[r²SCAN+U+rVV10] orthorhombic CaO3 [Aea2]: a-axis lattice thermal conductivity κ_lat at 300 K (r2SCAN+U, phonon BTE) = 3.31 W m⁻¹ K⁻¹, b-axis lattice thermal conductivity κl at T = 300 K from Boltzmann transport theory at the r²SCAN+U level = 3.26 W m⁻¹ K⁻¹, phonon thermal conductivity in the c direction at 300 K from the BTE with r2SCAN+U force constants = 2.80 W m⁻¹ K⁻¹, Γ_4ph/Γ_total of heat-carrying phonons at 300 K (r2SCAN+U, BTE) = 36.6 %, r2SCAN+U BTE phonon MFP at 50% thermal conductivity accumulation at 300 K = 7.3 nm, orientation-averaged κph at 300 K with all elements monoisotopic (Boltzmann transport, r2SCAN with a Hubbard U correction) = 3.13 W m⁻¹ K⁻¹
[DFT (r2SCAN)] orthorhombic Y2Rh3Sn5 [Cmc2_1]: average volume per atom = 21.0 Å^3/atom; vs measured: volume = 20.57 Å³/atom (diffraction)
[DFT (r2SCAN)] hexagonal CaRh6Si3As [P-6m2]: formation energy = -0.86 eV/atom
[DFT (r2SCAN)] orthorhombic Li2Ni5Si [Pbam]: room-temperature resistivity = 21.8 μΩ cm
[HSE06+D3] BiAsTe3 [R3m]: magnetic moment = 0.00 Bohr magnetons per atom
[the Bethe-Salpeter equation for an X-ray absorption spectrum (on r²SCAN's bands)] CaCu2O2 [I41/amd]: BSE absorption cross-section at the first O K-edge peak = 2.43 Mb
[DFT (r2SCAN)] tetragonal Sr2MnSbO6 [I4/m]: formation energy = -2.48 eV/atom
[rev-vdW-DF2] CuBSeS [Cc]: crystal density = 4.95 g/cm³, energy above the convex hull of competing phases = 37 meV per atom
[r²SCAN+U] monoclinic CsCrV2O7 [P2/c]: formation energy = -2.39 eV/atom
[perturbation theory (r²SCAN)] cubic boron arsenide [F-43m]: ε_inf specified in the AMSET settings = 9.3
[DFT (r2SCAN)] tetragonal Sr2ZnIrO6 [I4/m]: calculated VBM–CBM gap = 0.61 eV
[r²SCANh] trigonal K2TeO3 (potassium tellurite) [P-3]: calculated VBM–CBM gap = 4.67 eV